DFT results

Al₂CuRu (R3m, No. 160) / OFR2 / density of states within about 0.2 eV of the Fermi level 0.522 states/eV per atom
GeSi₂Ti₂V (Cmmm, No. 65) / PBEsol / lowest optical phonon at the zone centre (negative if imaginary) 58.96 cm⁻¹ / electron-phonon coupling constant λ 0.878 / electrons' mean free path at 300 K 2.851 nm
AuInSn (F4̄3m, No. 216) / r²SCAN / volume 24 Å³ per atom
B₂O₆SrY (R3̄, No. 148) / HSE06 / computed band gap 0.0 eV
cristobalite-type AlPO4 (I-4), +2.25% uniaxial strain along [100] / GAM / volume 16 Å³ per atom [experiment: unstrained AlPO4 (P3121): volume 12.86 Å³/atom (diffraction)]
Ca2MgNBi (P4/mmm) / r²SCAN / volume 21 Å³ per atom
Al₂N₂Ti₃V (P3m1, No. 156) / PBEsol / density of states within about 0.2 eV of the Fermi level 0.540 states/eV per atom / shear modulus (Hill average) 129.2 GPa / Young's modulus (Hill average) 309.6 GPa / elastic constant C11 335.3 GPa / elastic constant C12 76.47 GPa / elastic constant C13 98.88 GPa
BeMg₃S₄ (R3̄m, No. 166) / DD-r2SCANH / computed smallest direct gap 4.396 eV